DFT results

r²SCAN gives ordered K<sub>0.5</sub>Na<sub>0.5</sub>Pt<sub>2</sub>Al<sub>4</sub> in P3m1 an atomic volume of 21 Å3/atom.

r²SCAN predicts that Lu<sub>6</sub>Y<sub>6</sub>Ni<sub>2</sub>CuGa<sub>3</sub>Ge<sub>6</sub> in Pm has an atomic volume of 22 Å3/atom.

r2SCAN+rVV10 predicts that NaSnN in P6<sub>3</sub>mc has a heat of formation of -0.2 eV atom⁻¹.

r²SCAN predicts that Th2S3F2 in Ia-3d has a density ρ of 6.77 g/cm^3, an energy above the lowest-energy combination of other phases of 119 meV/atom and an E<sub>coh</sub> of 6.16 eV atom⁻¹.

r2SCAN+rVV10 predicts that RbSc13Hf6S32 in P2/m has a heat of formation of -2.0 eV atom⁻¹.

r2SCAN, from the Fermi surface gives LaNi<sub>2</sub>Al<sub>3</sub> in Cmcm a mean free-carrier plasma frequency ω<sub>pl</sub> of 3.22 eV.

r²SCAN predicts that Fe5Al4Si in P4/mmm has a density ρ of 5.72 g/cm^3, an energy above the lowest-energy combination of other phases of 29 meV/atom, an E<sub>coh</sub> of 4.47 eV atom⁻¹ and a density of states at the Fermi energy of 0.39 per eV per atom.

r²SCAN gives the (0 1 2) face of Pd<sub>5</sub>Pb<sub>3</sub> in Pmmn a surface energy of 0.9 J m⁻².

r²SCAN predicts that ordered Zr<sub>0.5</sub>Ti<sub>0.5</sub>Rh<sub>3</sub> in P6<sub>3</sub>/mmc has an atomic volume of 15 Å3/atom.

r2SCAN+rVV10 gives ottemannite Sn<sub>2</sub>S<sub>3</sub> a density ρ of 4.66 g/cm^3, an energy above the lowest-energy combination of other phases of -2 meV/atom and an E<sub>coh</sub> of 3.73 eV atom⁻¹. In the lab, it shows a density of 4.806 g/cm³ (ottemannite, calculated from X-ray cell).

r²SCAN predicts that ordered Co<sub>3</sub>Ge<sub>0.5</sub>Si<sub>0.5</sub> in P4/mmm has a density ρ of 8.58 g/cm^3, an energy above the lowest-energy combination of other phases of 15 meV/atom, an E<sub>coh</sub> of 4.74 eV atom⁻¹ and a density of states at the Fermi energy of 0.46 per eV per atom.

HSE gives Ca<sub>2</sub>AlPCl<sub>4</sub> in P-3m1 a calculated electronic band gap of 2.6 eV.

r²SCAN gives Y<sub>3</sub>Cu<sub>5</sub> in Cmcm (elements: metals) (remark: another defect is cheaper) a formation energy of the most stable exchange antisite pair of 2.21 eV.

HSE gives SrGa<sub>2</sub>O<sub>4</sub> in P2<sub>1</sub>/c an atomic volume of 14 Å3/atom. In experiments on it, the volume is 14.42 Å³/atom (diffraction).

r²SCAN predicts that CdZrO3 in Pna21 has a heat of formation of -2.7 eV atom⁻¹.

r²SCAN predicts that Cs2Rb6K6Si4Te3F24 in I-4m2 has a heat of formation of -3.0 eV atom⁻¹.

r2SCAN+rVV10 predicts that Pr<sub>3</sub>NiTe in P2<sub>1</sub>/m (remark: 4f moments left out) has a magnetization M of 0.0 Bohr magnetons per atom.

r²SCAN predicts that a neutral N vacancy in AgMg19Ge20N40 in P1 has a change in total supercell magnetisation on introducing a vacancy of -1 μB.

r²SCAN predicts that Sm<sub>6</sub>Ni<sub>16</sub>AlSi<sub>6</sub> in Fm-3m (remark: 4f moments left out; the magnetic order is undecided) has a magnetization M of 0.1 Bohr magnetons per atom.

r²SCAN gives Cd<sub>2</sub>SiS<sub>4</sub> in Fddd a density ρ of 3.99 g/cm^3, an energy above the lowest-energy combination of other phases of 78 meV/atom and an E<sub>coh</sub> of 3.37 eV atom⁻¹.

LDA gives He<sub>i</sub> in LuIr<sub>3</sub>Ge<sub>2</sub> in Imma a He–host binding energy for a single guest atom of -1.10 eV, a relaxation volume of one He interstitial of 1.5 Å3 and a He-induced change in net cell magnetic moment (one atom added) of 0.00 μB.

r²SCAN predicts that HfZrSiN<sub>4</sub> in Imma has an atomic volume of 12 Å3/atom.

DD-r2SCANH with spin-orbit coupling gives Al<sub>13</sub>AsP<sub>10</sub>S<sub>3</sub> in P3 a calculated electronic band gap of 3.2 eV.

r2SCAN+rVV10 gives SrLaSbO in P4/nmm an atomic volume of 26 Å3/atom.